At the PBE level, tetragonal La1 Na1 O6 Ru2 [I-42m] ((001) in-plane biaxial strain of +1.6%, no out-of-plane cell relaxation) shows a magnetization M of 0.39 μB/atom.

At the PBE level, Ga3AlN4 [P-43m] shows an atomic volume of 11.5 Å³ per atom.

At the PBE level, orthorhombic Hf1 O5 W1 [Pmn2₁] (remark: without LO-TO splitting) shows a highest Γ-point phonon frequency of 950 cm^-1.

At the PET-OMAD-S (machine-learned potential) level, ZrNbN2 [R-3m] shows an E_form of -1.58 eV atom⁻¹.

According to BLYP, hexagonal Cd1 S1 [P6₃mc] (in the CdSe lattice) has an elastic constant C33 of 50.63 GPa, an elastic constant C44 of 14.81 GPa, a Voigt-Reuss-Hill Poisson ratio ν_VRH of 0.210, a polycrystalline longitudinal sound velocity of 3.476 km/s, a transverse acoustic velocity vT in polycrystalline form of 2.107 km/s and a θD^el of 219.2 K. Experimentally, unstrained Cd1 S1 (P63mc) has a C33 of 93.97 GPa (quoted from Bolef et al.) and a longitudinal speed of sound of 4.25 km/s (single crystal, low temperature, resonant Brillouin scattering). Experimentally, unstrained Cd1 S1 (hexagonal, P63mc) has a C44 of 14.9 GPa (single crystal, 298 K) and a Poisson's ratio of 0.38 (293 K, polycrystal average from single-crystal data). Experimentally, unstrained Cd1 S1 (hexagonal, class 6mm, P63mc) has a transverse speed of sound of 1800 m/s, or 1.8 km/s (piezoelectrically stiffened shear mode v4D). Experimentally, unstrained Cd1 S1 (wurtzite, P63mc) has a Debye temperature of 220 K.

At the PBE level, tetragonal Na1 Tl1 [P4/mmm] (Pm-3m configuration) shows a near-Fermi-level density of states (DOS, window half-width ≈ 0.4 eV) of 0.518 states/eV per atom.

According to BKS (force field), α-quartz SiO2 [P3221] has a relative energy vs. the I-4m2 polymorph of -289.5 meV per atom.

According to LDA (VWN), α-SnO [P4/nmm] (-1.6% biaxial strain in the (100) plane) has a calculated E_gap of 0.00 eV. Experiment gives unstrained SnO (P4/nmm) a band gap of 0.7 eV.

According to PBE, trigonal Al1 Cu2 Ga1 O4 [P-3m1] (biaxially strained by +3% in the (0001) plane) has an E_strained − E_unstrained of 16.47 meV per atom and an average in-plane stress (tensile positive) of 7.688 GPa.

At the LDA+SOC level, hexagonal B1 Pt1 [P6₃/mmc] shows a near-Fermi-level density of states (DOS, window half-width ≈ 0.2 eV) of 0.347 states/eV per atom and a Fermi-surface average of vF of 5.568 10⁵ m/s.

According to r2SCAN, a sheet of Mo1 Te2 (under an in-plane biaxial strain of -1%) has a calculated minimum direct band gap of 1.213 eV.

According to HSE06@PBE, monoclinic ordered In₀.₇₅Al₀.₂₅P [Cm] has a calculated minimum direct band gap of 1.807 eV. Experiment gives In0.75Al0.25P (alloy, P63mc) a band gap of 2.05 eV (nanostructure, 300 K, cathodoluminescence).

At the rev-vdW-DF2 level, 1T'-TaTe2 [C2/m] shows an atomic volume of 26.4 Å³ per atom. Experimentally, it has a volume of 26.32 Å³/atom (diffraction).

At the PBEsol level, triclinic I10 Ni1 Y6 [P-1] (uniaxially strained by +1.5% along [001], zero transverse strain) shows an average distance from each atom to its closest neighbor of 2.893 Å, a shortest Y–neighbor distance in the first coordination shell of 2.632 Å and a longest center-to-vertex distance in the Y coordination polyhedron of 2.640 Å.

According to r2SCAN, CaZnC2O6 [R-3] has a density of 3.479 g cm⁻³, an average distance from each atom to its closest neighbor of 1.480 Å, a lattice constant a of 4.826 Å, a c lattice constant of 16.01 Å and a mean distance between the calcium site and the 6 closest atoms of 2.370 Å. When it is measured, the density is 3.44 g/cm³ (minrecordite) and a = 4.818, c = 16.029 Å (minrecordite).

At the PBE level, rhombohedral Al2 Co1 Cu2 [R3m] shows a magnetization M of 0.19 μB/atom.

At the PBE+U level, cubic Gd1 Ni1 Sb1 [F-43m] shows an atomic volume of 22.0 Å³ per atom.

According to GLLB-SC, trigonal Au1 Cu2 I3 [P3m1] has a harmonic mean of the directional hole effective masses of 0.450 mₑ.

At the PBE level, trigonal O8 Si3 Zr1 [P3] shows an orientationally averaged electronic relative permittivity εr,∞ of 2.300, a static refractive index n(0) averaged over directions of 1.516 and an extraordinary minus ordinary refractive index of 0.004.

According to PBEsol, tetragonal Al4 Cu1 Ni1 W2 [P4/mmm] (biaxially strained by +1.6% in the (001) plane) has an atomic volume of 14.0 Å³ per atom.

According to PBEsol, TiNb [I41/amd] has an atomic volume of 16.9 Å³ per atom.

At the PBEsol level, monoclinic ordered Sn₀.₇₅Ge₀.₂₅ [C2/c] (biaxially strained by -3.6% in the (001) plane) shows a longest center-to-vertex distance in the Ge coordination polyhedron of 3.013 Å and an εzz (z normal to the (001) plane) of 3.965 %.

According to PBE, Co3Ni3Cd2C2 [P4mm] has a density of 8.811 g cm⁻³, an average distance from each atom to its closest neighbor of 2.067 Å, a lattice constant a of 3.841 Å and a c lattice constant of 7.688 Å.

According to r2SCAN, orthorhombic Al8 Cu1 Ni6 Pt1 [Pmmm] (remark: doubtful: it includes the strain energy of another functional's geometry) has an E_form of -0.68 eV atom⁻¹.

At the PBE0 level, WMoS2Se2 [Pm] shows a calculated minimum direct band gap of 2.701 eV. When WMoS2Se2 (alloy, P63/mmc) is measured, the optical gap is 1.74 eV (nanostructure, UV-Vis absorbance).

At the PBEsol level, ThSi [P63/mmc] shows a lowest Γ-point phonon frequency excluding acoustic modes (imaginary reported as negative) of 44.65 cm^-1.

According to PBEsol+U, CoPtF4 [Cmmm] (remark: doubtful: the run may have ended in a false, metastable or unconverged electronic or spin state) has a magnetization M of 0.17 μB/atom.

At the WC level, Ta2Si3C5 [P3m1] shows a calculated E_gap of 0.00 eV.

At the optB88-vdW level, trigonal Al6 As3 P1 Sb2 [P3m1] (under 6 GPa) (remark: doubtful) shows an average electron effective mass of 0.18 mₑ.

At the LDA level, monoclinic Co7 Ni1 Ta4 [C2/m] shows a near-Fermi-level density of states (DOS, window half-width ≈ 0.4 eV) of 1.365 states/eV per atom and a highest spin magnetic moment among all atomic sites of 0.000 Bohr magnetons.

According to EAM (force field), trigonal Co1 Cu2 Pt3 [P3m1] (biaxially strained by -4.5% in the (11-20) plane) has an atomic volume of 12.6 Å³ per atom.

According to PBE, tetragonal Al3 As2 P1 [I-4m2] (under uniaxial strain of +3.6% in the [001] direction) has an εs of 11.4.